First-principles data

According to SCAN, ordered Sn0.25Si0.75 [P21/m] has a density of states within about 0.4 eV of the Fermi level of 0.095 states/eV per atom.
According to PBEsol, PdNi6Cu2Sn3 [P-3m1] (at 1.5 GPa) has a density of states within about 0.4 eV of the Fermi level of 0.556 states/eV per atom.
At the PBEsol level, Co [Fm-3m] (spins ferromagnetic) shows a density of states within about 0.4 eV of the Fermi level of 1.148 states/eV per atom, a spin polarisation near the Fermi level of -60.70 % and a largest spin moment on one atom of 1.612 μB. Measurements on Co (cubic close-packed (fcc), nanocrystalline, Fm-3m) find an ordered moment of 1.8 μB (film, 21.6 nm, for Co, 300 K, SQUID magnetometry).
At the PBE level, MoCrB4 [P6/mmm] (+2.25% uniaxial strain along [1-100]) shows a density of states within about 0.4 eV of the Fermi level of 0.454 states/eV per atom, a largest spin moment on one atom of 1.935 μB, an energy relative to the unstrained cell of 6.612 meV/atom and a uniaxial stress, positive in tension of 11.23 GPa.